DFT results

When LuRuIn₅ (P4/mmm, tetragonal) is calculated with WC, the mean density of states in a window of roughly ±0.2 eV centred on E_F is 0.399 states/eV per atom.
We ran PBEsol+D3 on Sr₃Ca₃Ga₄As₈ (C2, monoclinic) and found that its volume per atom is 24.6 A^3/atom.
We ran PET-OMAD-S (machine-learned potential) on Ta3W4Mo (Pmm2) and found that its bulk modulus is 250 GPa.
We ran HSE06+D3(BJ) on CuCdI3 (C2/m) and found that its calculated VBM–CBM gap is 2.51 eV.
When TaCrSiC₃ (P3m1, trigonal) is calculated with TM, the formation energy per atom is 0.16 eV/atom.
When CdIn₂GeSb₄ (I-42m, tetragonal) is calculated with SG4, the elastic constant C44 is 25.89 GPa, the frequency of the highest optical mode at Γ in the computed cell is 212.4 cm⁻¹, the Poisson's ratio (Voigt–Reuss–Hill average) is 0.311, the longitudinal sound speed in the polycrystalline material is 3.534 km s⁻¹, the aggregate shear-wave velocity V_S is 1.851 km s⁻¹ and the Debye temperature from elastic constants is 192.7 K.
When BaSnN₂ (P4/nmm, tetragonal) is calculated with PBEsol (remark: without LO-TO splitting), the ω_max(Γ) is 631 cm⁻¹.
We ran HSE06 on ScY₂AlO₆ (C2/m, monoclinic) (in the ScIn₂AlO₆ lattice) and found that its calculated VBM–CBM gap is 5.88 eV.
We ran SevenNet-l3i5 (machine-learned potential) on TaRhPt₂ (P4/mmm, tetragonal) and found that its lowest Γ-point phonon frequency excluding acoustic modes (imaginary reported as negative) is 50.77 cm⁻¹.
When NaLiTa₂S₄ (P-3m1, trigonal) ((0001) biaxial strain, ε_∥ = -1.5%, ε_⊥ = 0) is calculated with PET-OMAD-S (machine-learned potential) (remark: without LO-TO splitting), the ω_max(Γ) is 391 cm⁻¹.
We ran Stillinger-Weber (force field) on Zn₃STe₂ (P6₃mc, hexagonal) (remark: without LO-TO splitting) and found that its ω_max(Γ) is 409 cm⁻¹.
We ran SOGGA on In₃V₂NiSe₆ (P-62m, hexagonal) and found that its formation energy per atom is -0.37 eV/atom.
When zircon-type lutetium orthophosphate (I4₁/amd, tetragonal) (uniaxial [001] strain of +1.5%) is calculated with PBEsol (remark: without LO-TO splitting), the ω_max(Γ) is 1040 cm⁻¹. As measured, unstrained LuPO4 (I41/amd) has a highest zone-centre phonon of 1069 cm⁻¹ (single crystal, polarized micro-Raman at room temperature).
When TaAu₅ (P4/mmm, tetragonal) is calculated with r2SCAN, the mean density of states in a window of roughly ±0.2 eV centred on E_F is 0.422 states/eV per atom, the direction-averaged Drude plasma frequency is 6.000 eV, the ħω_p,ab is 6.450 eV, the free-carrier plasma energy in the c direction is 4.979 eV, the mean ρ_0 × λ over crystal directions is 10.89 10⁻¹⁶ Ω m² and the basal-plane resistivity scaling figure of merit (ρ_0λ) is 9.234 10⁻¹⁶ Ω m².
When In₄GaP₄Sb (Imm2, orthorhombic) (at 3 gigapascals) is calculated with PET-MAD-S 1.6 (machine-learned potential), the volume per atom is 25.0 A^3/atom.
When In₅AlN₃P₃ (P3m1, trigonal) (+5.4% [0001]/[1-100] shear strain) is calculated with r2SCAN+SOC, the calculated VBM–CBM gap is 0.00 eV.